DFT results

HfSeTe (space group P3m1) by PBE+D3(BJ) => lattice constant a 3.784 Å, lattice constant c 19.14 Å
rhombohedral Ca₃P₂O₈ (space group R-3m) by PBEsol => lattice constant a 5.236 Å, lattice constant c 18.58 Å, density 3.502 g/cm³, mean distance to the nearest neighbour 1.717 Å, mean distance from P to its 4 nearest neighbours 1.548 Å [measured: a = 5.258, c = 18.727 Å (γ (tuite), polycrystal, natural mineral from meteorite, synchrotron X-ray diffraction), density = 3.452 g/cm³ (γ (tuite structure), synthetic, X-ray density, powder X-ray diffraction)]
monoclinic Si₂GeC (space group Cm) by PBEsol => lattice constant a 12.60 Å, lattice constant b 3.451 Å, lattice constant c 6.121 Å, density 3.884 g/cm³, mean distance to the nearest neighbour 2.039 Å, β of the conventional cell 115.2 °
MoPt2-type VNi₂, Nb replacing vanadium, biaxial ε_∥ = -0.5% on (100), 20% Nb by PBEsol => lattice constant a 2.564 Å, lattice constant b 3.503 Å, lattice constant c 7.466 Å, mean distance from the doped site to its 12 nearest neighbours 2.552 Å, change in volume per atom 2.294 %
1T-chromium ditelluride by rVV10 => lattice constant a 3.869 Å, lattice constant c 6.172 Å, density 6.377 g/cm³, mean distance to the nearest neighbour 2.723 Å, mean spacing of the layers 6.172 Å [measured: a = 3.782, c = 6.02 Å (single crystal, 120 K, single-crystal X-ray diffraction)]
orthorhombic Sc₂In₂AlN₅ (space group Imm2) by PBEsol => lattice constant a 3.150 Å, lattice constant b 4.535 Å, lattice constant c 15.75 Å
orthorhombic TiAl₂N₃ (space group Pmmn) by PBEsol => lattice constant a 2.893 Å, lattice constant b 4.104 Å, lattice constant c 8.805 Å, density 4.571 g/cm³, mean distance to the nearest neighbour 2.025 Å, shortest distance between two atoms 2.009 Å
Au (space group Im-3m), In substituting for Au, 1 in 32 by PBE => lattice constant a 3.311 Å, mean distance from the doped site to its 8 nearest neighbours 2.880 Å, change in volume per atom 0.701 %
trigonal ordered Si₀.₅Ge₀.₅ (space group P3m1), Sb replacing Ge (site 3 of 8), doped with 4.17% antimony by PBEsol => lattice constant a 3.925 Å, lattice constant c 25.78 Å, mean distance from the doped site to its 4 nearest neighbours 2.618 Å, change in volume per atom 1.282 %
corundum-type indium oxide by r2SCAN => lattice constant a 5.519 Å, lattice constant c 14.59 Å, density 7.189 g/cm³, mean distance to the nearest neighbour 2.134 Å, shortest distance between two atoms 2.134 Å [measured: a = 5.49, c = 14.52 Å (corundum type), density = 7.3115 g/cm³ (α, corundum)]
monoclinic ordered Hf₀.₆Ti₀.₄N (space group C2/m) by PBE => lattice constant a 10.42 Å, lattice constant b 3.149 Å, lattice constant c 7.697 Å, density 10.59 g/cm³, mean distance to the nearest neighbour 2.184 Å, β of the conventional cell 119.4 °
rhombohedral CeLaH₄ (space group R-3m), Sr replacing Ce, doped with 25% strontium by PBEsol => lattice constant a 3.911 Å, lattice constant c 19.16 Å, mean distance from the doped site to its 8 nearest neighbours 2.482 Å, change in volume per atom 2.473 %
tetragonal lithium tetrachlorozincate (space group I4₁/amd) by PBEsol => lattice constant a 7.238 Å, lattice constant c 10.23 Å
monoclinic Cs₂HgS₂ (space group P2₁/c) by PBEsol => lattice constant a 4.523 Å, lattice constant b 10.10 Å, lattice constant c 7.918 Å
rhombohedral LiSr₃SbO₆ (space group R-3c), Zn replacing Li, 1 out of 4 by PBE => lattice constant a 9.929 Å, lattice constant c 11.38 Å, mean distance from the doped site to its 6 nearest neighbours 2.284 Å, change in volume per atom 1.588 %
InAlO3 (space group R3m) by PBE+D3(BJ) => lattice constant a 3.257 Å, lattice constant c 18.05 Å